First-principles data

With RPBE, we obtain for the (1 1 0) facet of BiRu₄Sc₃ (space group Im-3m) an adsorption energy of intact N₂ (RPBE) of -1.38 eV.

With r2SCAN+rVV10, we obtain for the (1 1 0) facet of Br₉CaCs₃Sn₂ (space group Ima2) a surface formation energy of 0.3 J/m2.

With r2SCAN+D4, we obtain for OSb₂Se₂ (space group C2/m) a net magnetization of 0.0 μB per atom.

With DFT (r2SCAN), we obtain for the (101) surface of YbNiRhAs2 (space group P4/nmm) (no spin) a surface formation energy of 1.1 J/m2.

Calculations on Ge₄LaNi₆ (space group P-6m2) with DFT (r2SCAN) yield an E_f of -0.4 eV per atom.

Calculations on β-I₂P₄S₃ with r2SCAN+rVV10 yield a net magnetization of 0.0 μB per atom.

With r2SCAN+rVV10, we obtain for As₅Mg₂Sn₂Tl (space group C222) a D_calc of 5.16 g/cm^3, an energy relative to the most stable decomposition products of 31 meV atom⁻¹ and a cohesive energy of 3.12 eV per atom.

Calculations on P₈Ta₆TiW (space group Cmm2) with DFT (r2SCAN) yield a net magnetization of 0.0 μB per atom.

Calculations on Ba2HgSe2 (space group P4/nmm) with r2SCAN+rVV10 yield an E_f of -1.8 eV per atom.

Calculations on the Ni_{Cu} defect in Cu₂SeSiTe₂ (space group Cmc2₁) with the study of a defect (r2SCAN, along one configuration coordinate) yield a RT width of the acceptor PL band of 0.16 eV.

With DFT (r2SCAN), we obtain for Ca₂Cs₃F₇ (space group I4/mmm) a D_calc of 4.19 g/cm^3, an energy relative to the most stable decomposition products of 0 meV atom⁻¹ and a cohesive energy of 4.63 eV per atom.

With DFT (r2SCAN), we obtain for the (2 1 1) facet of CsCl-type HfRu a WF of 3.5 eV.

Calculations on B₂Co (space group Pmmn) with DFT (r2SCAN) yield a cell volume per atom of 8 A^3/atom.

Calculations on Bi₄Pt₃Te₂ (space group P31m) with r2SCAN+rVV10 yield a calculated energy gap of 0.0 eV.

With the study of adsorption in HSE06+D4 (starting from r2SCAN's structures), we obtain for the (0 1 0) facet of BiO₄Sb (space group Pnna) (slab: large) a HSE06-D4 adsorption energy of OH of 2.19 eV.

With G₀W₀@r2SCAN, we obtain for O₃SeZn (space group Pnma) (start: r²SCAN) a minimum direct gap from r²SCAN-based G₀W₀ of 6.13 eV and a difference between the direct and fundamental band gaps (G0W0 from r2SCAN) of 0.24 eV.

Calculations on RhIn3Te (space group Pnma) with DFT (PBEsol) yield a net magnetization of 0.0 μB per atom.

Calculations on Hf₆N₈Ti (space group P-1) with DFT (r2SCAN) yield a bulk elastic modulus of 237 GPa.

With r2SCAN+rVV10, we obtain for H₂SiCO (space group P-62m) a G-modulus of 14 GPa and a Young's modulus (Y) of 35 GPa.

With DFT (r2SCAN), we obtain for Pd5Bi (space group C2/m) a weighted surface energy of the Wulff shape of 1.21 J/m2, a flatness of the Wulff polyhedron of 1.02, an elongation of the equilibrium crystal habit of 1.02, a sphericity of the Wulff shape of 0.93 and a nanoparticle formation energy (size 5 nm) of -0.035 eV per atom.

With hybrid DFT (HSE06), we obtain for B-type O₃Y₂ a cell volume per atom of 14 A^3/atom. Experimentally, O3Y2 (Ia-3) has a volume of 14.81 Å³/atom (diffraction).

Calculations on BaLiMgN₃Si (space group C2/m) with DD-r2SCANH with spin-orbit coupling yield a calculated energy gap of 4.2 eV.

With DFT (r2SCAN), we obtain for C₈Hf₄MgNb₆Sn₄ (space group P2/m) a cell volume per atom of 15 A^3/atom.

With DFT (r2SCAN), we obtain for LiIr3Ge2 (space group Pnma) a D_calc of 13.38 g/cm^3, an energy relative to the most stable decomposition products of 116 meV atom⁻¹, a cohesive energy of 5.40 eV per atom and an electronic DOS g(EF) of 0.32 per eV per atom.